{"compound": "Xe (xenon)", "space_group": "Im-3m", "system": "at 1.5 GPa", "method": "HSE06+D3", "calculated smallest direct gap [eV]": 7.473, "lab value": "Xe (Fm-3m) at ambient pressure: band gap 9.28 eV (experimental value quoted from Haensel et al.)"}
{"compound": "GaBP2", "space_group": "P-4m2", "method": "PBEsol", "calculated smallest direct gap [eV]": 0.617}
{"compound": "rutile SnO2", "space_group": "P42/mnm", "system": "-2.25% biaxial strain in the (100) plane, other dimensions held", "method": "LDA", "calculated smallest direct gap [eV]": 1.579, "lab value": "unstrained SnO2 (P42/mnm): band gap 3.54 eV"}
{"compound": "Sr2CN2F2", "space_group": "P-3m1", "method": "r²SCAN", "calculated smallest direct gap [eV]": 4.125}
{"compound": "Cd2Hg3S3Se2", "space_group": "Imm2", "method": "r²SCAN", "calculated smallest direct gap [eV]": 0.198}
{"compound": "Sc3Y2Ga2N7", "space_group": "R3m", "system": "-2.4% biaxial strain in the (0001) plane", "method": "HSE06", "calculated smallest direct gap [eV]": 1.836}
{"compound": "Ba6SnO8", "space_group": "Fm-3m", "system": "(001) in-plane biaxial strain of +3%", "method": "PBEsol", "calculated smallest direct gap [eV]": 1.351}
{"compound": "Mg5S3Te2", "space_group": "Immm", "method": "HISS", "calculated smallest direct gap [eV]": 1.354}